First-principles data

vdW-DF-cx predicts that trigonal Mg$_{2}$SiO$_{4}$ (P$\bar{3}$m1, #164) (remark: doubtful: it includes the strain energy of another functional's geometry) has a formation enthalpy of -2.91 eV/atom. As measured, Mg2SiO4 (Pnma) has a formation enthalpy of -520.02 kcal/mol, or -3.2215 eV/atom (298.15 K).

HSE06 predicts that rhombohedral CsLuS$_{2}$ (R$\bar{3}$m, #166) has a volume per atom of 28.0 Å³/atom.

PBEsol gives cubic TaNiCu$_{4}$ (F$\bar{4}$3m, #216) (remark: without LO-TO splitting) an ω$_{max}$(Γ) of 419 cm⁻¹.

PBEsol predicts that cubic ordered InSb$_{0.25}$As$_{0.75}$ (Pm$\bar{3}$m, #221) has a K$_{0}$ of 67 GPa.

r2SCAN predicts that tetragonal AgCuCdSiSe$_{4}$ (I$\bar{4}$, #82) (+1.2% uniaxial strain parallel to [110]) has a strain energy per atom of 0.628 meV/atom and a tension-positive uniaxial stress of 0.695 GPa.

PBEsol gives rhombohedral ordered Ta$_{0.8}$Nb$_{0.2}$ (R$\bar{3}$m, #166) a K$_{0}$ of 203 GPa.

r2SCAN gives CsKWO2F4 (Cm) (+3% biaxial strain in the (001) plane) a frequency of the lowest Γ-point optical mode (negative values denote imaginary frequencies) of 31.99 cm⁻¹, an average high-frequency dielectric constant of 2.361 and an orientationally averaged refractive index in the long-wavelength limit of 1.536.

r2SCAN+D3(BJ)-ATM predicts that trigonal ZrSnSSe$_{3}$ (P3m1, #156) (at 2 GPa) has a volume per atom of 24.0 Å³/atom.

HSE12 predicts that monoclinic NbAl$_{5}$ (Cm, #8) has a theoretical energy band gap of 0.00 eV.

HSE06 gives hexagonal CuZrSn (P6$_{3}$mc, #186) a theoretical energy band gap of 0.00 eV.

PBEsol gives tetragonal Mg$_{9}$InSi$_{2}$ (P4/mmm, #123) a K$_{0}$ of 49 GPa.

PBEsol predicts that orthorhombic Mo$_{4}$AlPt$_{3}$ (Amm2, #38) (remark: without LO-TO splitting) has an ω$_{max}$(Γ) of 325 cm⁻¹.

DD-RSH-CAM gives MgS (F-43m) a theoretical energy band gap of 5.38 eV.

SCAN0 gives AlBPSb (P3m1) (+2% biaxial strain in the (0001) plane, other dimensions held) a theoretical smallest valence-to-conduction band gap at the same k-point of 2.339 eV.

HSE06 gives trigonal MgCd$_{2}$Te$_{3}$ (P$\bar{3}$m1, #164) a theoretical energy band gap of 0.00 eV.

r2SCAN gives tetragonal Rh$_{2}$PdZn$_{3}$ (P4/mmm, #123) a density of electronic states g(E) within roughly 0.2 eV on either side of the Fermi level of 0.365 states/eV per atom.

MS-PBEl gives tetragonal ordered LaRuGe$_{0.5}$Si$_{0.5}$ (P4mm, #99) (at 8 GPa) a volume per atom of 19.8 Å³/atom.

r2SCAN predicts that hexagonal Pt$_{2}$B (P6$_{3}$/mmc, #194) ((0001) biaxial strain, ε$_{∥}$ = +2.25%, ε$_{⊥}$ = 0) (remark: without LO-TO splitting) has an ω$_{max}$(Γ) of 452 cm⁻¹.

PBEsol predicts that hexagonal SrRh$_{3}$Sn$_{2}$ (P6mm, #183) has a ρ$_{0}$ × λ (∥ c) of 7.695 10⁻¹⁶ Ω m², an isotropic Poisson ratio (VRH) of 0.272, a polycrystalline P-wave velocity of 4.774 km s⁻¹, a v$_{t}$ (polycrystal) of 2.671 km s⁻¹ and a Debye temperature (elastic) of 326.1 K.

r2SCAN+D3(BJ) gives trigonal SbGaSO$_{6}$ (P312, #149) a theoretical smallest valence-to-conduction band gap at the same k-point of 1.941 eV.

PBEsol predicts that orthorhombic CaS$_{3}$ (Aea2, #41) has a volume per atom of 21.3 Å³/atom.

TPSS predicts that trigonal NaRbZnS$_{2}$ (P3m1, #156) has a theoretical smallest valence-to-conduction band gap at the same k-point of 1.328 eV.

PET-OMAD-S (machine-learned potential) predicts that rock-salt CdS (Fm$\bar{3}$m, #225) (+1.5% uniaxial strain parallel to [001]) (remark: without LO-TO splitting) has an ω$_{max}$(Γ) of 155 cm⁻¹. In experiments on CdS (F-43m), the highest zone-centre phonon is 246 cm⁻¹ (film, 4.1 nm, 100 K, in situ resonant Raman).

GFN1-xTB (tight binding) gives dhcp Pd (P63/mmc) (+0.8% uniaxial strain along [11-20]) a strain energy per atom of -0.100 meV/atom and a tension-positive uniaxial stress of 0.143 GPa.

HISS+SOC gives TaTiSi2C4 (P3m1) a theoretical energy band gap of 0.00 eV.

r2SCAN gives rhombohedral Ti$_{2}$AlC (R3m, #160) a frequency of the lowest Γ-point optical mode (negative values denote imaginary frequencies) of 169.7 cm⁻¹.

PBEsol predicts that MgCu2SnS4 (I-42m) has a formation enthalpy of -0.64 eV/atom.

PBEsol+U predicts that orthorhombic CdPbGeO$_{4}$ (Pmc2$_{1}$, #26) (lattice fixed to that of CdSnGeO$_{4}$) has a density of electronic states g(E) within roughly 0.4 eV on either side of the Fermi level of 0.088 states/eV per atom.

PET-MAD-S 1.6 (machine-learned potential) predicts that hexagonal TiPtSi (P6$_{3}$mc, #186) has a K$_{0}$ of 171 GPa.

spline MEAM (force field) gives open-framework Si (Si24) (Cmcm) (+2.25% shear strain between [010] and [001]) a strain energy per atom of 1.089 meV/atom and a τ$_{shear}$ of 0.737 GPa.

LDA gives cubic CuNiCo$_{4}$ (F$\bar{4}$3m, #216) (lattice fixed to that of TiNiCo$_{4}$) a magnetic moment per atom of 1.23 μ_B/atom.

PBEsol gives A15 V3Ir (Pm-3n) (-3% uniaxial strain along [001]) a volume per atom of 13.0 Å³/atom. When unstrained V3Ir (Pm-3n) is measured, the volume is 13.70 Å³/atom (diffraction).